Simulation summary

According to CHGNet 0.3.0 (machine-learned potential), monoclinic WO3 [#14] (biaxial ε_∥ = +1%, (001) plane) (remark: doubtful) has an energy relative to the unstrained cell of 2.471 meV/atom and a mean in-plane stress, positive in tension of 2.434 GPa.
According to GGA-PBEsol, rock-salt GdS (biaxial ε_∥ = -1.5%, (11-20) plane) has a volume of 21 Å³/atom.
At the SevenNet-l3i5 (machine-learned potential) level, SnGe [Pmm2] shows a volume of 29 Å³/atom.
According to GGA-PBE, Sc2ZnO4 [#227] has a calculated band gap of 3.0 eV.
According to GGA-PBE, CuPt2Fe [#47] (-2% uniaxial strain parallel to [010]) has a net moment of 0.0 μB/atom.
At the GGA-PBEsol level, BiOF [#166] shows a calculated smallest direct gap of 3.069 eV. As measured, BiOF (P4/nmm) has a band gap of 3.6 eV (direct).
According to PET-OMat-S (machine-learned potential), WVCN [P2/m] has a shear modulus (Hill average) of 171.0 GPa, a Young's modulus (Hill average) of 438.9 GPa, a Poisson's ratio (Hill average) of 0.283, a longitudinal speed of sound in a polycrystal of 7.082 km/s, a transverse speed of sound in a polycrystal of 3.893 km/s and an elastic Debye temperature of 607.9 K.
At the GGA-PBEsol level, AlGaN2 [#156] shows a mean electron mass of 0.25 m_e.
At the PBE+D3 level, SiO2 [#152] (biaxial ε_∥ = +3.6%, (0001) plane) shows an energy relative to the unstrained cell of 9.023 meV/atom and a mean in-plane stress, positive in tension of 2.972 GPa.
According to r2SCAN+rVV10, SnMoS4 [P2/m] has an energy of formation of -0.6 eV/atom.
According to LDA, CuSbS2 [#62] (sheared by +5.4% between the [100] and [001] axes) has a calculated smallest direct gap of 0.819 eV. Experiment gives unstrained CuSbS2 (Pnma) a smallest direct gap of 1.45 eV (powder, diffuse reflectance).
At the GGA-PBEsol level, BiNa6SbO8 [#3] (remark: doubtful) shows a hole mass (harmonic mean over directions) of 4.275 m_e.
According to PET-MAD-S 1.6 (machine-learned potential), HgK2SiSe4 [#82] (remark: without LO-TO splitting) has a top optical phonon of 406 cm-1.
At the r2SCAN+rVV10 level, galena (PbS) (Pmmn before relaxation) shows a bulk modulus of 61 GPa. Experiment gives PbS (Fm-3m) a bulk modulus of 62.2 GPa (galena, single crystal, 298 K, from single-crystal elastic constants).
According to LDA, LuYSi2O7 [#5] (+1.6% uniaxial strain parallel to [001]) has a calculated smallest direct gap of 4.648 eV.
At the GGA-PBE level, NbVS4 [#51] shows an energy of formation of -0.7 eV/atom.